WC gives MgTe (magnesium telluride) (space group Fm-3m) (ε_biax = +1.5% in the (001) plane) a cell volume per atom of 26.5 Å³ per atom. When unstrained MgTe (P63mc) is measured, the volume is 32.42 Å³/atom (diffraction).

PBE gives Mo (space group I4/mmm) a cell volume per atom of 16.1 Å³ per atom. In experiments on Mo (Im-3m), the volume is 15.57 Å³/atom (diffraction).

rigid-ion Morse (force field) predicts that ScAlO3 (scandium orthoaluminate) (space group R32) (under uniaxial strain of +2.4% in the [0001] direction) has a cell volume per atom of 10.2 Å³ per atom. Experiment gives unstrained ScAlO3 (Pnma) a volume of 9.30 Å³/atom (293 K, diffraction).

PET-OMat-S (machine-learned potential) gives TaNbRu2 (space group P4/mmm) a cell volume per atom of 16.2 Å³ per atom.

MACE-MPA-0 (machine-learned potential) predicts that W5N6 (space group P63/mcm) has a cell volume per atom of 10.3 Å³ per atom.

CHGNet 0.3.0 (machine-learned potential) predicts that CdHgZnTe3 (space group Imm2) (ε_biax = +1.5% in the (001) plane) has a cell volume per atom of 34.3 Å³ per atom.

PET-OMat-S (machine-learned potential) predicts that alpha-trisilicon tetranitride (ε_biax = -1% in the (0001) plane) has a cell volume per atom of 10.5 Å³ per atom. As measured, unstrained Si3N4 (P31c) has a volume of 10.49 Å³/atom (diffraction).

PET-OMAD-S+D3(BJ) (machine-learned potential) predicts that In2GaAlN4 (space group Pm) has a cell volume per atom of 12.8 Å³ per atom.